When NaNbO3 (space group Pm-3m) is calculated with r2SCAN, the formation energy per atom is -2.71 eV per atom. As measured, NaNbO3 (rhombic, Pbcm) has a formation enthalpy of -1325 kJ/mol (298 K).
We ran PBEsol on Th2GeO6 (space group No. 68) and found that its average volume per atom is 13.1 Å³ per atom.
We ran r²SCAN+rVV10 on ordered Hg0.5Zn0.5S (space group No. 122) and found that its mass per unit volume is 6.18 g/cm³, its signed distance to the hull of all other phases (positive above) is 25 meV/atom and its cohesive energy (E_coh) is 2.71 eV per atom.
We ran HSEsol on thallium niobium sulfide (Tl3NbS4) (space group No. 217) and found that its computed smallest direct band-gap energy Eg,dir is 3.06 eV, its mass per unit volume is 6.30 g/cm³ and its signed distance to the hull of all other phases (positive above) is 5 meV/atom. Experimentally, it has a band gap of 2.58 eV.
We ran r2SCAN on strontium copper oxide (Sr2Cu3O5) (space group No. 65) and found that its mass per unit volume is 5.63 g/cm³, its signed distance to the hull of all other phases (positive above) is 5 meV/atom and its cohesive energy (E_coh) is 4.65 eV per atom.
We ran r²SCAN+U on lead manganese oxide (PbMn2O6) (space group No. 162) and found that its magnetic moment per atom is 0.67 μB per atom.
We ran r²SCAN+U on RbFeO2 (space group I-4) and found that its maximum on-site magnetic moment is 3.71 μB, its magnetisation μ0M is 0.00 T and its ferromagnetic stabilization energy relative to the lowest competing magnetic order is -220 meV per magnetic atom. Experiment gives RbFeO2 (Pbca) an ordered moment of 3.925 μB (for Fe, neutron powder diffraction).
We ran r²SCAN+rVV10 on MnFeOF5 (space group P1) and found that its mass per unit volume is 4.13 g/cm³, its signed distance to the hull of all other phases (positive above) is 41 meV/atom and its cohesive energy (E_coh) is 4.45 eV per atom.